Computed values

| Crystal | Symmetry | System | Functional | Remark | Result | lab value |
|---|---|---|---|---|---|---|
| Ga2TeSe | - | two-dimensional (2D) nanosheet | DFT (PBEsol) | doubtful | electron affinity 3.78 eV | - |
| Al3As2Sb | I-4m2 | -1% biaxial strain in the (001) plane | B3LYP | - | theoretical band gap 2.46 eV | - |
| B1 scandium nitride | - | +3% (001) biaxial strain | B3LYP | - | theoretical smallest direct gap 2.447 eV | unstrained ScN (rock-salt, Fm-3m): smallest direct gap 2.1 eV |
| C15 ZrV2 | Fd-3m | - | PET-OMAD-S (machine-learned potential) | - | volume 15.9 Å³/atom | volume 17.09 Å³/atom (diffraction) |
| Cd3In2GeO8 | Cm, no. 8 | -0.5% (001) biaxial strain | SevenNet-0+D3(BJ) (machine-learned potential) | - | E_strained − E_unstrained 0.276 meV atom⁻¹; mean in-plane stress (negative in compression) -0.652 GPa | - |
| B1 indium nitride | - | same cell size and shape as ScN | vdW-DF2 | - | ν_VRH 0.281; polycrystalline longitudinal elastic wave velocity vl 6.964 km/s; polycrystalline shear wave velocity 3.845 km/s; Debye temperature from elastic constants 555.9 K | unstrained InN (P63mc): Debye temperature 660 K (calorimetric, fit over narrow temperature range, heat capacity Debye fit) |
| WO3 (tungsten trioxide) | Pbca, no. 61 | - | DFT (r2SCAN) | doubtful | theoretical band gap 1.78 eV | WO3 (γ, monoclinic I): band gap 2.6 eV (298 K) |
| In2GaAlSe6 | P-6m2, no. 187 | - | DFT-LDA | - | volume 23.7 Å³/atom | - |
| MgZnO2 | P4/mmm, no. 123 | - | DFT (PBEsol) | without LO-TO splitting | maximum zone-center phonon frequency (no LO-TO splitting) 497 cm^-1 | - |
| VCrCl6 | - | two-dimensional (2D) nanosheet, -0.5% in-plane uniaxial strain perpendicular to the shortest lattice vector | DFT (PBEsol) | - | net spin moment 0.62 μB/atom | - |
| ZrTa2W3C6 | Cm, no. 8 | [010] axis strained uniaxially by +1.6% | DFT (PBE) | - | theoretical band gap 0.00 eV | - |
| layered LiCoO2 | R-3m | -0.5% biaxial strain in the (11-20) plane | BLYP | - | theoretical smallest direct gap 0.944 eV | - |